Simulation summary

We ran HISS on As substituting for S (site 2 of 3) in Cd5S3Te2 (Cm) (1 in 9) (remark: doubtful) and found that its calculated width of the largest electronic gap close to EF is 1.360 eV and its maximum site-projected spin moment is 0.090 μ_B. In the lab, CdS0.6Te0.4 (alloy) shows an optical gap of 1.54 eV (film, direct allowed transition, Tauc plot). We ran rev-vdW-DF2 on a freestanding sheet of MnS2 (P6_3mc, hexagonal) (1L) and found that its mean nearest-neighbour (NN) spacing is 2.318 Å, its thickness t measured between outermost atomic centres is 2.703 Å and its a-axis lattice constant is 3.262 Å. When Zn3PbSe4 (Pm-3m, cubic) is calculated with EV93, the 589 nm reflectivity is 49.09 %, the index of refraction at 589 nm is 4.134, the k at 589 nm is 2.475, the index of refraction at 193 nm is 1.163 and the k at 193 nm is 1.861. We ran r²SCAN on a Pt substitutional on Rh (next to 12 Rh) in RuRh (P-3m1, trigonal) (6.25% Pt-doped) and found that its a-axis lattice constant is 2.708 Å, its c lattice constant is 17.29 Å, its mean dopant–neighbour distance over the 12 closest atoms is 2.716 Å and its relative change in volume per atom is 0.339 %. We ran LDA on Ge10Si5C (Pm, monoclinic) and found that its average DOS within approximately ±0.4 eV of the Fermi level is 0.096 states/eV per atom. When the (100) surface of CuAl2AsSe2 (I-4m2, tetragonal) (d_slab = 3.9 Å) is calculated with PET-OMat-S (machine-learned potential), the surface energy is 0.4 J/m². When an As substitutional on Si in Ti3Si (Cmcm, orthorhombic) (1 out of 8) is calculated with PBEsol, the substitutional energy is -0.3 eV. We ran r²SCAN on Ru4IrRhCo8 (Pm, monoclinic) (remark: doubtful: it includes the strain energy of another functional's geometry) and found that its formation enthalpy is 0.2 eV atom⁻¹. When the (11-20) surface of Y2AsSb (P6_3/mmc, hexagonal) (d_slab = 6.2 Å) is calculated with r²SCAN, the CBM depth below vacuum is 3.8 eV. When the (11-20) surface of InAlPSb (P3m1, trigonal) (d_slab = 6.4 Å) is calculated with r²SCAN, the surface energy is 0.6 J/m². We ran HSE06 on Mn substituting for Co in Sr2CoTeO6 (P21/c) (1 in 4) (remark: doubtful: it includes the strain energy of another functional's geometry) and found that its substitutional energy is -1.0 eV. When BaIrAs2 (Cmcm, orthorhombic) is calculated with r²SCAN, the average volume per atom is 23 Å³/atom. We ran PBEsol on TaMn5 (Cmmm) and found that its average DOS within approximately ±0.4 eV of the Fermi level is 1.331 states/eV per atom, its spin polarization around the Fermi energy is 50.45 % and its maximum site-projected spin moment is 1.918 μ_B. We ran EV93 on the (101) surface of PtNi8 (I4/mmm, tetragonal) (d_slab = 12.8 Å) and found that its average DOS within approximately ±0.2 eV of the Fermi level is 1.510 states/eV per atom, its spin polarization around the Fermi energy is -79.35 % and its maximum site-projected spin moment is 0.802 μ_B. We ran PBEsol on CaPtSiGe2 (I4mm, tetragonal) (remark: without LO-TO splitting) and found that its highest optical phonon frequency at Γ is 380 cm-1. We ran PET-OMAD-S (machine-learned potential) on Ir3Rh2 (I4/mmm, tetragonal) and found that its formation enthalpy is 0.0 eV atom⁻¹. When Ca3STe2 (P-3m1, trigonal) is calculated with HSE06, the calculated Eg (direct) is 3.229 eV. We ran rev-vdW-DF2 on Hf5N4 (R-3m, rhombohedral) and found that its average DOS within approximately ±0.4 eV of the Fermi level is 0.419 states/eV per atom. We ran optB88-vdW on vesignieite (BaH2Cu3V2O10) (C2/m, monoclinic) (remark: not the ground state) and found that its calculated width of the largest electronic gap close to EF is 1.969 eV and its calculated gap between the highest occupied and lowest unoccupied levels is 0.000 eV. We ran HISS on Ru3CuAl2 (P-3m1, trigonal) and found that its calculated band gap is 0.0 eV. When a freestanding sheet of Li2UBr6 (P-31c, trigonal) (1L) is calculated with HSE06+D3(BJ) (remark: not the ground state), the ionization potential is 7.7 eV. We ran HISS on a neutral Cl-site vacancy (site 1 of 2) in KNaSn2Cl6 (R3, rhombohedral) (30-atom supercell) and found that its calculated width of the largest electronic gap close to EF is 2.091 eV, its calculated gap between the highest occupied and lowest unoccupied levels is 1.696 eV, its total spin moment per cell is 1 μ_B and its maximum site-projected spin moment is 0.281 μ_B. We ran PBEsol on a neutral interstitial H atom in Mg14GaSn (Amm2, orthorhombic) (32-atom cell, chemical potentials of the pure elements) and found that its E_form is 0.2 eV. We ran HSE06 on CsRbCd2SbAs (Imm2, orthorhombic) and found that its calculated band gap is 0.5 eV. We ran r2SCAN+rVV10 on the (10-10) surface of Fe6Ge2P (P-62m, hexagonal) (d_slab = 21.8 Å) and found that its net magnetization is 1.5 μB per atom. We ran PBEsol on a Cd substitutional on Pd in Pd3In (Pm-3m, cubic) (1 out of 24) and found that its average DOS within approximately ±0.4 eV of the Fermi level is 0.654 states/eV per atom. We ran r²SCAN on Ag substituting for Cd in H2CdO2 (Cm) (1 in 6) (remark: doubtful: the result may have an error that comes from the set-up or the analysis) and found that its mean dopant–neighbour distance over the 6 closest atoms is 2.323 Å. We ran HSE06 on the (100) surface of Ni2GaGe2 (Pmmn) (6.0 Å film) and found that its calculated band gap is 0.0 eV. We ran r2SCANh on beta-InSe (P6_3/mmc, hexagonal) and found that its calculated width of the largest electronic gap close to EF is 1.385 eV and its calculated gap between the highest occupied and lowest unoccupied levels is 1.385 eV. In experiments on InSe (P63/mmc), the band gap is 1.28 eV. We ran PBEsol on a neutral Hf-on-Pt antisite defect in MgHfPtZn (F-43m, cubic) (32-atom supercell) and found that its average DOS within approximately ±0.4 eV of the Fermi level is 0.586 states/eV per atom. When a neutral Fe-site vacancy in FeCoSi (P-62m, hexagonal) (27-atom supercell) is calculated with r²SCAN, the average outward displacement of the defect's nearest neighbors is -0.023 Å and the largest atomic shift in the host crystal is 0.457 Å. We ran r2SCAN+SOC on a Mg substitutional on Ti in TiMo2Al8 (Cm, monoclinic) (1 out of 5) (remark: doubtful: it includes the strain energy of another functional's geometry) and found that its substitutional energy is 1.6 eV.